Within DFT (PBE), GaAlSe3 [R32] is found to have an average volume per atom of 21.7 Å³ per atom.
In experiments on unstrained C (Fd-3m), the volume is 5.67 Å³/atom (diffraction). Within AIREBO (force field), cubic diamond (carbon) ((111) plane strained biaxially by -1.5%) is found to have an average volume per atom of 5.5 Å³ per atom.
hexagonal NbSSe [No. 187] (ordering with P6̄m2 symmetry, 5% of pairs unlike) was studied in PBE+D3(BJ), where its average volume per atom equals 19.3 Å³ per atom.
Within MEAM (force field), orthorhombic CoNi₃ [No. 65] ((001) plane strained biaxially by +1%) is found to have an average volume per atom of 11.1 Å³ per atom.
As measured, PbZrO3 (Pbam) has a volume of 14.25 Å³/atom (300 K, diffraction). Within MACE-MPA-0 (machine-learned potential), tetragonal PZO (PbZrO₃) [No. 87] is found to have an average volume per atom of 18.2 Å³ per atom.
Within PET-MAD-S 1.6 (machine-learned potential), cubic calcium hydride fluoride (CaHF) [No. 216] is found to have an average volume per atom of 13.3 Å³ per atom.
orthorhombic CrMnTe₂ [No. 58] ((001) plane strained biaxially by +0.75%) was studied in DFT (LDA), where its average volume per atom equals 19.1 Å³ per atom.
Within DFT (r2SCAN), orthorhombic LiZrNbAg [No. 25] ((100) plane strained biaxially by +1%) is found to have an average volume per atom of 18.3 Å³ per atom.
When Ni (Fm-3m) is measured, the volume is 10.94 Å³/atom (diffraction). fcc nickel was studied in DFT (PBE), where its average volume per atom equals 10.9 Å³ per atom.
Sb4SeS5 [P21/m] was studied in PET-OMat-S+D3(BJ) (machine-learned potential), where its average volume per atom equals 23.9 Å³ per atom.
Hg5S4Te [I-4m2] (+2% biaxial strain in the (100) plane) was studied in MACE-MPA-0 (machine-learned potential), where its average volume per atom equals 29.6 Å³ per atom.
Within PET-MAD-S 1.6 (machine-learned potential), AlBN2 [P3m1] (-2% uniaxial strain along [11-20]) is found to have an average volume per atom of 8.1 Å³ per atom.
Within revPBE, InBN2 [P3m1] is found to have an average volume per atom of 10.9 Å³ per atom.
LiPb2O6I [Fm-3m] (+3% biaxial strain in the (111) plane) was studied in DFT (PBE), where its average volume per atom equals 13.7 Å³ per atom.
hexagonal B₂NP [No. 187] was studied in rev-vdW-DF2, where its average volume per atom equals 12.2 Å³ per atom.
Within DFT (r2SCAN), CuGa4 [Im-3m] is found to have an average volume per atom of 18.0 Å³ per atom.
In the lab, MgTiO3 (R-3) at ambient pressure shows a volume of 10.26 Å³/atom (diffraction). Within DFT (LDA), tetragonal magnesium metatitanate (MgTiO₃) [No. 99] (under 10 GPa) is found to have an average volume per atom of 10.7 Å³ per atom.
Within SevenNet-0 (machine-learned potential), orthorhombic CsLiTa₂O₆ [No. 25] is found to have an average volume per atom of 19.2 Å³ per atom.
orthorhombic WMoSSe₃ [No. 31] was studied in PET-MAD-S 1.6+D3(BJ) (machine-learned potential), where its average volume per atom equals 20.1 Å³ per atom.
cubic CdZnAl₄O₈ [No. 216] was studied in DFT (PBE), where its average volume per atom equals 10.3 Å³ per atom.
Within PBE+D3(BJ), monoclinic ZrSnS₄ [No. 10] (-2% uniaxial strain parallel to [001]) is found to have an average volume per atom of 22.1 Å³ per atom.
Measurements on LuPO4 (I41/amd) find a volume of 11.44 Å³/atom (298 K, diffraction). Within MACE-MPA-0+D3(BJ) (machine-learned potential), xenotime-type lutetium orthophosphate is found to have an average volume per atom of 11.4 Å³ per atom.
trigonal TiCoNiSi₆ [No. 156] (+2% uniaxial strain parallel to [11̄00]) was studied in SevenNet-0 (machine-learned potential), where its average volume per atom equals 14.3 Å³ per atom.
Within PET-MAD-S 1.6 (machine-learned potential), Cd5SSe4 [Immm] is found to have an average volume per atom of 22.4 Å³ per atom.